Calculated properties

Compound	Symmetry	Case	experimental value	Theory	Remark	Result
BiKO2	C2/c	(010) plane strained biaxially by +1%	-	r²SCAN	-	theoretical smallest direct gap 2.133 eV
Zn2Ag2TeO6	C2/m	P = 4 GPa	-	GGA-PBEsol	-	lattice constant a 5.263 Å; lattice constant b 9.067 Å; lattice constant c 6.019 Å; density 6.592 g/cm³; mean distance to the nearest neighbour 1.993 Å; shortest distance from Ag to its first shell of neighbours 2.090 Å
PbSi6C7	I-4m2	-	-	r²SCAN	without LO-TO splitting	highest zone-center phonon 912 cm-1
As3BN4	P-43m	-	-	SOGGA	-	volume 11.5 Å³/atom
WCoP	P-62m	-	-	TPSS	-	density of states within about 0.2 eV of the Fermi level 0.632 states/eV per atom
SiGe	Fmmm	at 3 GPa	-	HSE06	-	volume 21.8 Å³/atom
Zn2HgCdTe2Se2	P2	-	-	r²SCAN	-	electron effective mass 0.07 m_e
La2GdAl3Te6	P1	-	-	r²SCAN	-	formation energy -1.17 eV/atom
YLaO2	R-3m	-	-	GGA-PBEsol	-	volume 20.3 Å³/atom
Pb2SeTe	R-3m	+1.5% biaxial strain in the (0001) plane	-	GFN1-xTB (tight binding)	without LO-TO splitting	highest zone-center phonon 182 cm-1
FeB-type titanium monosilicide	-	-	-	SCAN	-	volume 14.7 Å³/atom
IrNiGe	P4/nmm	-	-	SevenNet-0 (machine-learned potential)	doubtful: it relaxed to a cell whose proportions differ from the given one's by over 8%	volume 14.0 Å³/atom
TlAg2PO4	I-42m	-	-	HSEsol	-	theoretical smallest direct gap 3.301 eV; hole mass (harmonic mean over directions) 1.326 m_e; elastic constant C11 89.54 GPa; elastic constant C12 104.7 GPa; elastic constant C13 68.19 GPa; elastic constant C33 72.89 GPa
In3GaN3As	P3m1	-	-	r²SCAN	-	formation energy -0.03 eV/atom
H3S2	P1	at 1.5 GPa	-	HSE06+D3	-	theoretical smallest direct gap 5.042 eV
ordered MgS0.2Te0.8	I-4m2	-	-	GGA-PBEsol	-	theoretical smallest direct gap 2.133 eV
rock-salt SrSe	Fm-3m	-	volume 30.23 Å³/atom (diffraction)	r²SCAN	-	volume 30.9 Å³/atom
Ca4Sr2TeSe5	C2/m	-	-	HSE06	-	energy of mixing from SrCa2Te3 and SrCa2Se3 in the P-3m1 structure 11.21 meV/atom
SnSr2Te3	Immm	-	-	HSEsol	-	theoretical smallest direct gap 1.593 eV
AuNiCa2N	P4/mmm	-	-	GGA-PBEsol	-	formation energy -0.74 eV/atom
VCu3S3Se	R3m	under uniaxial strain of +0.75% in the [11-20] direction	-	B3LYP	-	theoretical band gap 2.24 eV
chalcopyrite magnesium germanium arsenide	-	-	-	MS-PBEl	-	volume 25.3 Å³/atom
Ni2SnO4	Fd-3m	on the lattice of Ni2GeO4	-	SevenNet-l3i5 (machine-learned potential)	without LO-TO splitting	highest zone-center phonon 786 cm-1
AuPt6Sb	Fm-3m	-	-	PET-OMat-S (machine-learned potential)	without LO-TO splitting	highest zone-center phonon 172 cm-1